Cd7ZnSe5Te3 [P3m1], neutral Te-on-Cd antisite (site 7 of 7), 48-atom cell, from the pure elements / GGA-PBEsol / energy of formation: 2.32 eV
Cd3Zn3Se5Te [Cm], neutral Te-on-Se antisite (site 2 of 5), 36-atom cell, from the pure elements / r²SCAN / energy of formation: 0.69 eV
K2B2S7 [P-1], neutral K monovacancy, 44-atom cell / r2SCAN+rVV10 (remark: doubtful: the moment doesn't fit the electron count, so bands are partly filled on this k-mesh) / theoretical maximum bandgap in the neighbourhood of the Fermi energy: 2.722 eV / theoretical E_LUMO − E_HOMO: 0.000 eV
TaCrMo4C4 [P2/m] / r²SCAN / ν_H: 0.377 / longitudinal wave velocity of the polycrystalline aggregate: 6.275 km s⁻¹ / polycrystalline transverse sound velocity: 2.789 km s⁻¹ / θ_D from the mean sound velocity: 414.7 K
CaZnSn (001) surface [Pnma], 15.9 Å film / AM05 (remark: doubtful: it includes the strain energy of another functional's geometry) / surface energy γ: 1.06 J m⁻²
Nb2AlC MAX phase [P6_3/mmc], Pb substituting for Al, 1 in 8 / GGA-PBEsol / N(E) within ~0.4 eV of E_F: 0.373 states/eV per atom
IrZn2Ge (0001) surface [P6_3/mmc], 16.4 Å film / HISS / E_vac − E_F: 3.87 eV
CeNi2Si2 [I4/mmm], neutral Si monovacancy, 25-atom cell / r2SCAN+rVV10 / N(E) within ~0.4 eV of E_F: 1.456 states/eV per atom
Ba9Ge4O [C2/m], neutral Ge self-interstitial, 28-atom cell, from the pure elements / GGA-PBEsol (remark: doubtful: it relaxed to a cell whose proportions differ from the given one's by over 8%) / energy of formation: -0.15 eV
HoMn2Si2 [I4/mmm] / PBEsol+SOC / N(E) within ~0.4 eV of E_F: 1.330 states/eV per atom / maximum atom-resolved spin moment: 3.495 Bohr magnetons / magnitude of the largest atomic orbital magnetic moment: 3.518 Bohr magnetons
MgSn2 [C2/m], (110) surface, 12.3 Å film / r²SCAN (remark: doubtful: it includes the strain energy of another functional's geometry) / surface energy γ: 0.44 J m⁻²
GeI2 [R-3m] / r2SCAN+rVV10 / V/N: 35.5 Å³/atom [experiment: GeI2 (P-6m2): volume 32.94 Å³/atom (diffraction)]